Simulation summary

When an ultrathin sheet of BiSbSeTe2 (R3m) (2 layers) is calculated with LDA (remark: doubtful), the conduction band minimum below the vacuum level is 4.5 eV.

We ran vdW-DF2 on an ultrathin sheet of CrIBr2 and found that its conduction band minimum below the vacuum level is 4.5 eV.

When theta-aluminium oxide (001) (C2/m) (11.0 Å film) is calculated with PBE, the conduction band minimum below the vacuum level is 3.8 eV. As measured, Al2O3 (phase not stated) has an electron affinity of 1.35 eV.

We ran LDA on GST-225 (010) (Cm) (6.1 Å film) and found that its conduction band minimum below the vacuum level is 4.1 eV.

We ran PBEsol on the (11-20) surface of h-MgO (P63/mmc) (8.8 Å film) and found that its conduction band minimum below the vacuum level is 2.3 eV. Measurements on MgO (Fm-3m) find an electron affinity of 1 eV.

We ran PBE on AlGaPAs (010) (Pmc21) (13.6 Å film) and found that its conduction band minimum below the vacuum level is 4.0 eV.

When Ga3As2Sb (010) (Cc) (7.1 Å film) is calculated with HSE06@PBE, the conduction band minimum below the vacuum level is 3.6 eV.

When an As atom occupying a S lattice site (As_S) in a sheet of tin(IV) sulfide (1 in 24) is calculated with HSE06 (remark: doubtful), the conduction band minimum below the vacuum level is 6.2 eV.

We ran PBEsol on carbon (111) (Fd-3m) (16.5 Å film, hydrogen-capped) and found that its conduction band minimum below the vacuum level is 0.8 eV.

We ran PBEsol on Ga2AlAs3 (010) (Imm2) (18.1 Å film) and found that its conduction band minimum below the vacuum level is 4.3 eV.

When Al3B2P5 (100) (Imm2) (3.6 Å film) is calculated with PBEsol, the conduction band minimum below the vacuum level is 4.3 eV.

We ran HSEsol on CaMgS2 (10-10) (R-3m) (4.5 Å film) and found that its conduction band minimum below the vacuum level is 2.6 eV.

When ordered Ga0.5Al0.5Sb (11-20) (R3m) (11.0 Å film) is calculated with revPBE, the conduction band minimum below the vacuum level is 3.8 eV.

When ordered Hg0.5Zn0.5S (11-20) (P3m1) (5.9 Å film) is calculated with LDA, the conduction band minimum below the vacuum level is 3.9 eV.

When the (001) surface of MnWO4 (P2/c) (5.0 Å film) is calculated with r2SCAN, the conduction band minimum below the vacuum level is 3.7 eV.

We ran PBE on an ultrathin sheet of HAlO2 and found that its conduction band minimum below the vacuum level is 1.4 eV.

When an ultrathin sheet of Hf3Zr2S9Se (Cm) (1 layer) is calculated with PBE0@PBE, the conduction band minimum below the vacuum level is 4.4 eV.

We ran PBEsol on Y2Sc2AlPN4 (010) (Imm2) (4.5 Å film) and found that its conduction band minimum below the vacuum level is 2.7 eV.

We ran r2SCAN+D3(BJ) on an ultrathin sheet of gallium monosulfide (R-3m) (3 layers) and found that its conduction band minimum below the vacuum level is 3.7 eV.

When an ultrathin sheet of Sb2Se2Te (R3m) (2 layers) is calculated with LAK (remark: doubtful), the conduction band minimum below the vacuum level is 4.9 eV.

When the (111) surface plane of cuprite (dicopper oxide) (5.0 Å film) is calculated with HSE06, the conduction band minimum below the vacuum level is 4.1 eV. In the lab, Cu2O (cuprite, Pn-3m) shows an electron affinity of 3.2 eV.

When a sheet of 1T-SnSe2 (P-3m1) (1 layer) is calculated with vdW-DF-cx, the conduction band minimum below the vacuum level is 5.3 eV. Experiment gives SnSe2 (P-3m1) an electron affinity of 5.18 eV (n-type).

When the (11-20) surface of In2Al3P4As (R3m) (4.0 Å film) is calculated with r2SCAN, the conduction band minimum below the vacuum level is 3.6 eV.

We ran rev-vdW-DF2 on a sheet of orthorhombic GeS (Pnma) (3 layers) and found that its conduction band minimum below the vacuum level is 3.8 eV. In experiments on GeS (Pnma), the electron affinity is 4.11 eV (photoemission ionisation energy minus band gap).